Computed values

formula	symmetry	system	method	remark	highest phonon wavenumber at q = 0 (without LO–TO splitting) [1/cm]	measured
CuIn<sub>4</sub>AlSe<sub>8</sub>	P-42m, No. 111	-	DFT-PBEsol	without LO-TO splitting	358	-
VNi<sub>2</sub>Ga	P4/mmm, No. 123	-	PET-OMat-S (machine-learned potential)	without LO-TO splitting	266	-
Sr<sub>2</sub>Ru<sub>4</sub>Si<sub>2</sub>AsP	Amm2, No. 38	uniaxially strained by -3% along [010]	DFT-PBEsol	without LO-TO splitting	405	-
Al2CO	R-3m	+0.75% biaxial strain in the (10-10) plane	DFT-r2SCAN	without LO-TO splitting	775	-
aluminum antimonide (AlSb)	P4<sub>2</sub>/mnm, No. 136	-	optB88-vdW	without LO-TO splitting	320	AlSb (F-43m): highest zone-centre phonon 319 cm⁻¹ (infrared reststrahlen reflectivity)
Pt<sub>2</sub>AuCu	P4/mmm, No. 123	-	DFT-r2SCAN	without LO-TO splitting	187	-
Cu<sub>4</sub>SiGeTe<sub>6</sub>	Cm, No. 8	-	DFT-r2SCAN	without LO-TO splitting	344	-
SrZn<sub>4</sub>S<sub>5</sub>	C2/m, No. 12	-	MACE-MPA-0 (machine-learned potential)	without LO-TO splitting	320	-
SrCaGe<sub>2</sub>Se<sub>4</sub>	P2/m, No. 10	(001) plane strained biaxially by -2.4%	DFT-PBEsol	without LO-TO splitting	213	-
InGa<sub>2</sub>AlSb<sub>4</sub>	P-42m, No. 111	(001) plane strained biaxially by +2%	DFT-PBEsol	without LO-TO splitting	296	-
ordered Sn<sub>0.125</sub>Si<sub>0.875</sub>	Pmm2, No. 25	-	DFT-r2SCAN	without LO-TO splitting	504	-
V<sub>2</sub>RuNiSn<sub>2</sub>	I-42d, No. 122	in the unit cell of Ta<sub>2</sub>RuNiSn<sub>2</sub>	MACE-MPA-0 (machine-learned potential)	without LO-TO splitting	230	-